r²SCAN run on ordered Mg0.5Zn0.5Te(11-20) surface [P3m1], 6.6 Å slab finished: mean NN distance = 2.641 angstrom, slab thickness d between the centres of the outermost atoms = 4.882 angstrom, closest atom–atom distance = 2.571 angstrom
GGA-PBEsol run on ordered Cd0.25Mg0.75S0.5Se0.5 [Cmm2] finished: GH = 16.38 GPa, Young's modulus (Voigt–Reuss–Hill average) = 44.60 GPa, highest Γ-point phonon frequency of the simulation cell = 328.2 cm⁻¹, Poisson's ratio from the Hill-averaged bulk and shear moduli = 0.362, vL (polycrystal) = 4.705 km s⁻¹, transverse acoustic velocity vT in polycrystalline form = 2.191 km s⁻¹
GGA-PBE run on rutile-type O2Si(110) surface, 6.0 Å slab finished: mean NN distance = 1.709 angstrom, slab thickness d between the centres of the outermost atoms = 5.537 angstrom, closest atom–atom distance = 1.668 angstrom
r²SCAN run on As2BaPd2 [P4/mmm], neutral missing palladium atom (v_Pd), cell size N_atoms = 30 finished: average outward movement of the atoms coordinating the defect site = -0.028 angstrom, maximum host-atom displacement Δr_max = 0.059 angstrom
GGA-PBE run on MnP-type NiSi, silicon-site germanium (Ge_Si), with 25% germanium finished: near-Fermi-level density of states (DOS, window half-width ≈ 0.4 eV) = 0.282 states/eV per atom
GGA-PBE run on ordered In0.5Ga0.5AlO3 [R3], neutral missing aluminum atom (v_Al) (site 2 of 2), cell size N_atoms = 40 finished: total spin magnetic moment of the cell = 3.001 Bohr magnetons, maximum site-projected spin moment = 0.373 Bohr magnetons
PET-OMat-S (machine-learned potential) run on C5Pb2Si3(100) surface [C2], 3.7 Å slab finished: surface formation energy = 1.22 J/m2
GGA-PBE run on AsSb [R3m] (remark: doubtful) finished: near-Fermi-level density of states (DOS, window half-width ≈ 0.2 eV) = 0.073 states/eV per atom
GGA-PBE run on NW [P3m1] finished: near-Fermi-level density of states (DOS, window half-width ≈ 0.4 eV) = 0.660 states/eV per atom
GGA-PBE run on HfGeO4 [I41/a], N substituting for O, 1 in 16 (remark: doubtful: it includes the strain energy of another functional's geometry) finished: energy of substitution = 4.36 eV
GGA-PBEsol run on InN3Sc2(100) surface [C2/m], 4.8 Å slab finished: work function Φ = 4.07 eV
HSE06+D3(BJ) run on ordered As2Se0.5S2.5 [Cm] finished: calculated band gap = 1.29 eV
PBE+D2 run on Ga2NiS4 [P-3m1], 2D sheet, 2-layer-thick film (remark: not the ground state) finished: net magnetic moment μ = 0.05 μB per atom
GGA-PBEsol run on Pt2GeSi, (001) film, about 11 Å thick (on the ordered crystal's own axes), with Pb for the outermost Si finished: mean NN distance = 2.469 angstrom, vertical distance between the top and bottom atoms = 10.47 angstrom, nearest-neighbour separation between a substitutional atom and the host film = 2.831 angstrom
HSE06@PBE run on BaPbS2(11-20) surface [R-3m], 8.7 Å slab finished: calculated minimum direct band gap = 2.840 eV
GGA-PBE run on MnP-type PdSi(100) surface [Pnma], 5.6 Å slab finished: near-Fermi-level density of states (DOS, window half-width ≈ 0.2 eV) = 0.492 states/eV per atom
r2SCAN+D3(BJ) run on GeSSe [P3m1], 2D sheet, 2-layer-thick film (remark: doubtful) finished: valence band maximum below the vacuum level = 6.30 eV
HSEsol run on w-BN(11-20) surface, 5.1 Å slab finished: calculated minimum direct band gap = 5.306 eV [experiment: BN (hexagonal (layered), P63/mmc): smallest direct gap 6.42 eV (film, 300 K, photocurrent excitation spectroscopy)]
GGA-PBE run on ordered Al0.25In0.75Sb0.5As0.5 [Cmm2] finished: ΔE_mix vs. P-43m AlIn3As4 and P-43m AlIn3Sb4 = 22.69 meV per atom, highest Γ-point phonon frequency of the simulation cell = 290.7 cm⁻¹
r²SCAN run on MnVO4 [Cmmm], Ti substituting for V, 12.5% Ti finished: near-Fermi-level density of states (DOS, window half-width ≈ 0.4 eV) = 0.227 states/eV per atom, spin polarization P close to the Fermi level = 85.07 %, total spin magnetic moment of the cell = 31 Bohr magnetons, maximum site-projected spin moment = 2.635 Bohr magnetons
r²SCAN run on AlCuRu(110) surface [F-43m], 6.0 Å slab finished: calculated band gap = 0.00 eV
r²SCAN run on MgSnSTe [R3m], (11-20) surface, 14.2 Å film finished: EA = 3.45 eV
r2SCAN+D3(BJ) run on BeCl2 [C2/c], chlorine-site oxygen (O_Cl), site fraction 1/20 finished: energy of substitution = 1.15 eV
HSEsol run on B1 SrTe(110) surface, 9.4 Å slab finished: calculated band gap = 2.40 eV [experiment: bulk SrTe (Fm-3m): smallest direct gap 3.6 eV (optical spectroscopy)]
GGA-PBEsol run on zinc-blende CSi, silicon-site antimony (Sb_Si), site fraction 1/16 (remark: doubtful) finished: energy of substitution = 4.18 eV
optB88-vdW run on AlBN2(010) surface [Cm], 6.7 Å slab (remark: doubtful: it includes the strain energy of another functional's geometry) finished: surface formation energy = 2.48 J/m2
r2SCAN+SOC run on fcc La finished: near-Fermi-level density of states (DOS, window half-width ≈ 0.4 eV) = 1.642 states/eV per atom
SevenNet-l3i5 (machine-learned potential) run on MnV2 [P-3m1] (remark: without LO-TO splitting) finished: highest optical phonon frequency at Γ = 231 cm⁻¹
PET-MAD-S 1.6+D3(BJ) (machine-learned potential) run on Hg2SeTe [R3m], (11-20) surface, 6.9 Å film finished: surface formation energy = 0.32 J/m2
rev-vdW-DF2 run on ordered MoS1.5Se0.5 [P21/m], 2D sheet, 1 monolayer finished: calculated band gap = 1.67 eV [experiment: MoS1.5Se0.5 (alloy, P63/mmc): optical gap 1.79 eV (1 layer, photoluminescence)]
MEAM (force field) run on face-centered cubic Pt(111) surface, 6.8 Å slab finished: surface formation energy = 1.71 J/m2 [experiment: Pt (Fm-3m): mean surface energy 2.28 J/m² (solid at melting point)]
GGA-PBEsol run on TaNbSe8 [P422], (100) surface, 11.8 Å film finished: mean NN distance = 2.580 angstrom, slab thickness d between the centres of the outermost atoms = 9.677 angstrom, closest atom–atom distance = 2.476 angstrom